crystal	symmetry	method	result	measured
monoclinic SmMoO4F	P2_1/c	Boltzmann equation in r2SCAN	r2SCAN BTE coherent share of κ_lat at room temperature 17.02 %; κph anisotropy (most conductive over least conductive direction) at room temperature in r2SCAN 1.4; lattice thermal conductivity along the least conductive direction at room temperature (r2SCAN) 1.76 W/m-K; mean fractional phonon linewidth ⟨Γ/ω⟩ at room temperature from r²SCAN 3.4 %; isotropic average of the lattice thermal conductivity tensor at room temperature (Boltzmann transport, r2SCAN meta-GGA) 2.09 W/m-K	-
monoclinic ordered Mg0.25Zn0.75O	Cm	Boltzmann equation in r2SCAN	r2SCAN BTE coherent share of κ_lat at room temperature 0.63 %; max/min LTC anisotropy at room temperature (DFT-r2SCAN + BTE) 1.21; smallest eigenvalue of the κL tensor at room temperature (r2SCAN-BTE) 26.45 W/m-K; average phonon linewidth-to-frequency ratio at room temperature from the Boltzmann transport equation with r2SCAN 0.92 %; r²SCAN-calculated mean κph at room temperature 28.4 W/m-K	-
orthorhombic MgB2C2	Pnnm	Boltzmann equation in r2SCAN	r2SCAN BTE coherent share of κ_lat at room temperature 0.58 %; max/min LTC anisotropy at room temperature (DFT-r2SCAN + BTE) 6.65; smallest eigenvalue of the κL tensor at room temperature (r2SCAN-BTE) 12.34 W/m-K; average phonon linewidth-to-frequency ratio at room temperature from the Boltzmann transport equation with r2SCAN 0.85 %; isotropic average of the lattice thermal conductivity tensor at room temperature (Boltzmann transport, r2SCAN meta-GGA) 48.94 W/m-K; r2SCAN orientationally averaged lattice thermal conductivity κ_lat for 20 nm grains at room temperature 19.9 W/m-K	-
tetragonal MgGa2SiAs4	I-42m	Boltzmann equation in r2SCAN	r2SCAN BTE coherent share of κ_lat at room temperature 0.43 %; max/min LTC anisotropy at room temperature (DFT-r2SCAN + BTE) 1.04; smallest eigenvalue of the κL tensor at room temperature (r2SCAN-BTE) 20.64 W/m-K; average phonon linewidth-to-frequency ratio at room temperature from the Boltzmann transport equation with r2SCAN 0.52 %; r²SCAN-calculated mean κph at room temperature 21.2 W/m-K	-
scheelite-type SrMoO4	I4_1/a	Boltzmann equation in r2SCAN	r2SCAN BTE coherent share of κ_lat at room temperature 7.45 %; max/min LTC anisotropy at room temperature (DFT-r2SCAN + BTE) 1.17; smallest eigenvalue of the κL tensor at room temperature (r2SCAN-BTE) 3.32 W/m-K; average phonon linewidth-to-frequency ratio at room temperature from the Boltzmann transport equation with r2SCAN 2.13 %; isotropic average of the lattice thermal conductivity tensor at room temperature (Boltzmann transport, r2SCAN meta-GGA) 3.70 W/m-K; r2SCAN orientationally averaged lattice thermal conductivity κ_lat for 20 nm grains at room temperature 2.1 W/m-K	thermal conductivity = 4.04 W/(m K) (in the basal plane, 295 K, quoted from Flournoy and Brixner 1965)
chalcopyrite ZnSiAs2	-	Boltzmann equation in r2SCAN	r2SCAN BTE coherent share of κ_lat at room temperature 0.72 %; max/min LTC anisotropy at room temperature (DFT-r2SCAN + BTE) 1.08; smallest eigenvalue of the κL tensor at room temperature (r2SCAN-BTE) 20.80 W/m-K; average phonon linewidth-to-frequency ratio at room temperature from the Boltzmann transport equation with r2SCAN 0.46 %; isotropic average of the lattice thermal conductivity tensor at room temperature (Boltzmann transport, r2SCAN meta-GGA) 21.95 W/m-K	thermal conductivity = 14 W/(m K) (298 K)
rhombohedral ordered Cd0.8Zn0.2Se	R3m	Boltzmann equation in r2SCAN	r2SCAN BTE coherent share of κ_lat at room temperature 2.77 %; max/min LTC anisotropy at room temperature (DFT-r2SCAN + BTE) 1.00; smallest eigenvalue of the κL tensor at room temperature (r2SCAN-BTE) 4.51 W/m-K; average phonon linewidth-to-frequency ratio at room temperature from the Boltzmann transport equation with r2SCAN 2.54 %; r²SCAN-calculated mean κph at room temperature 4.51 W/m-K	-
Mg3Hg2Se5	I-4m2	Boltzmann equation in r2SCAN	r2SCAN BTE coherent share of κ_lat at room temperature 12.10 %; max/min LTC anisotropy at room temperature (DFT-r2SCAN + BTE) 4.10; lattice thermal conductivity along the least conductive direction at room temperature (r2SCAN) 0.339 W/m-K; average phonon linewidth-to-frequency ratio at room temperature from the Boltzmann transport equation with r2SCAN 6.46 %; isotropic average of the lattice thermal conductivity tensor at room temperature (Boltzmann transport, r2SCAN meta-GGA) 1.04 W/m-K	-
orthorhombic Ca5Sn2As6 (calcium tin arsenide)	Pbam	Boltzmann equation in r2SCAN+rVV10	r2SCAN BTE coherent share of κ_lat at room temperature 16.32 %; lattice thermal conductivity anisotropy κ_max/κ_min at room temperature (dispersion-corrected r2SCAN) 2.56; vdW-corrected r2SCAN phonon thermal conductivity κph in the direction of poorest heat conduction at room temperature 0.81 W/m-K; average frequency-normalised phonon broadening at room temperature from r2SCAN including dispersion interactions 2.6 %; isotropic average of the lattice thermal conductivity tensor at room temperature (Boltzmann transport, r2SCAN meta-GGA) 1.31 W/m-K	-
monoclinic LiYO2	-	Boltzmann equation in r2SCAN	r2SCAN BTE coherent share of κ_lat at room temperature 6.91 %; max/min LTC anisotropy at room temperature (DFT-r2SCAN + BTE) 1.25; smallest eigenvalue of the κL tensor at room temperature (r2SCAN-BTE) 6.33 W/m-K; average phonon linewidth-to-frequency ratio at room temperature from the Boltzmann transport equation with r2SCAN 2.10 %; r²SCAN-calculated mean κph at room temperature 7.1 W/m-K	-
orthorhombic Ca2Al2O5 (calcium aluminum oxide)	Ima2	Boltzmann equation in r2SCAN	r2SCAN BTE coherent share of κ_lat at room temperature 16.16 %; max/min LTC anisotropy at room temperature (DFT-r2SCAN + BTE) 1.34; smallest eigenvalue of the κL tensor at room temperature (r2SCAN-BTE) 4.64 W/m-K; mean fractional phonon linewidth ⟨Γ/ω⟩ at room temperature from r²SCAN 3.7 %; isotropic average of the lattice thermal conductivity tensor at room temperature (Boltzmann transport, r2SCAN meta-GGA) 5.46 W/m-K	-
hexagonal BaCeN2 (barium cerium nitride)	P6_3/mmc	Boltzmann equation in r2SCAN	r2SCAN BTE coherent share of κ_lat at room temperature 10.77 %; max/min LTC anisotropy at room temperature (DFT-r2SCAN + BTE) 1.08; smallest eigenvalue of the κL tensor at room temperature (r2SCAN-BTE) 2.91 W/m-K; average phonon linewidth-to-frequency ratio at room temperature from the Boltzmann transport equation with r2SCAN 5.48 %; r²SCAN-calculated mean κph at room temperature 2.98 W/m-K	-